In the lab, HfSe2 (P-3m1) shows a smallest direct gap of 2.02 eV (1T, reflectivity). 1T-HfSe2 was studied in PBE+D3(BJ), where its theoretical direct band gap equals 1.369 eV.
Ga2AlPAs2 [I-4m2] (+3% biaxial strain in the (001) plane) was studied in GW (G₀W₀@PBEsol), where its theoretical direct band gap equals 1.368 eV.
HfSSe [#164] was studied in r²SCAN+rVV10, where its theoretical direct band gap equals 1.295 eV.
Within DFT (PBEsol), langasite-type Sr3Ga3Si2TaO14 is found to have a theoretical direct band gap of 4.061 eV.
Within DFT (PBEsol), CsKCl2 [Cmcm] is found to have a theoretical direct band gap of 4.566 eV.
Within PBE0@PBE, Pb3SSeTe [#44] is found to have a theoretical direct band gap of 1.741 eV.
AlBNP [#156] (under biaxial strain of -2% in the (0001) plane) was studied in GW (G₀W₀@PBE), where its theoretical direct band gap equals 2.272 eV.
Within DFT (PBEsol), SnSi3O8 [#5] (at p = 6 GPa) is found to have a theoretical direct band gap of 3.264 eV.
ZrHfO4 [#4] (under biaxial strain of -1.2% in the (001) plane) was studied in HSE06@PBE, where its theoretical direct band gap equals 6.229 eV.
As measured, TaLiO3 (R3c) has a smallest direct gap of 4.9 eV (298 K). TaLiO3 [#167] was studied in HSE06@PBE, where its theoretical direct band gap equals 5.215 eV.
Within LAK, Sr2AlSbO6 [Fm-3m] is found to have a theoretical direct band gap of 3.261 eV.
In experiments on CsGeI3 (R3m), the band gap is 1.6 eV. rhombohedral CsGeI3 was studied in WC, where its theoretical direct band gap equals 0.431 eV.
ZrNF [#216] was studied in GW (G₀W₀@PBE), where its theoretical direct band gap equals 5.025 eV.
Within PBE0, Ge2STe [Cm] is found to have a theoretical direct band gap of 1.650 eV.
Within DFT (PBEsol), Al2GaScN4 [#6] (under biaxial strain of +1.6% in the (001) plane) is found to have a theoretical direct band gap of 3.091 eV.
Within PBE+D3(BJ), SnMgO2 [#11] (strained +1.2% in shear between [001] and [010]) is found to have a theoretical direct band gap of 2.319 eV.
Within DFT (PBE), ZnMgGeO4 [#24] (uniaxially strained by -1.2% along [010]) is found to have a theoretical direct band gap of 2.555 eV.
In experiments on BN (hexagonal (layered), P63/mmc), the smallest direct gap is 6.42 eV (film, 300 K, photocurrent excitation spectroscopy). Within PBE+SOC, cubic BN is found to have a theoretical direct band gap of 8.894 eV.
inverse spinel Mg2SnO4 [Imma] was studied in HSE06@PBE, where its theoretical direct band gap equals 4.173 eV.
InScY2N4 [#12] (uniaxially strained by -2.4% along [001]) was studied in r²SCAN0, where its theoretical direct band gap equals 3.330 eV.
Experiment gives MoO3 (orthorhombic alpha-MoO3, Pnma) a smallest direct gap of 3.2 eV (nanostructure, diffuse reflectance spectroscopy). molybdite (MoO3) was studied in rVV10, where its theoretical direct band gap equals 2.701 eV.
Within HSE06@PBE, AlGaN2 [#156] (uniaxially strained by -1% along [1-100]) is found to have a theoretical direct band gap of 3.854 eV.
cubic TaAgO3 was studied in HSE06@PBE, where its theoretical direct band gap equals 4.161 eV.
Experiment gives unstrained ZnSe (wurtzite, P63mc) a band gap of 2.8 eV (300 K, direct). ZnSe [#186] (cell parameters taken from ZnS) was studied in PBE+D3, where its theoretical direct band gap equals 1.857 eV.
Within PBEsol+D3(BJ), Ga2In2SSe3 [#156] (under biaxial strain of -1% in the (0001) plane) is found to have a theoretical direct band gap of 0.478 eV.
Experimentally, unstrained GeO2 (hexagonal, quartz type, P3121) has a band gap of 6.6 eV. quartz-type GeO2 (under uniaxial strain of +1.5% in the [1-100] direction, other dimensions fixed) was studied in HSE06@PBE, where its theoretical direct band gap equals 5.322 eV.
LuScSi2O7 [C2] (+3% biaxial strain in the (001) plane) was studied in hybrid DFT (HSE06), where its theoretical direct band gap equals 6.440 eV.
HfZrPb2O6 [#99] was studied in hybrid DFT (HSE06), where its theoretical direct band gap equals 3.735 eV.
Within rVV10, MgGeO2 [#129] is found to have a theoretical direct band gap of 2.217 eV.
In the lab, unstrained InPS4 (I-4) shows a band gap of 3.44 eV. Within GLLB-SC, InPS4 [I-4] (+1.5% biaxial strain in the (100) plane, other dimensions held) is found to have a theoretical direct band gap of 4.184 eV.
Within rev-vdW-DF2, Zn5S4Se [#160] (at p = 6 GPa) is found to have a theoretical direct band gap of 1.782 eV.
Within hybrid DFT (HSE06), Ca2TiSnO6 [P4mm] is found to have a theoretical direct band gap of 4.238 eV.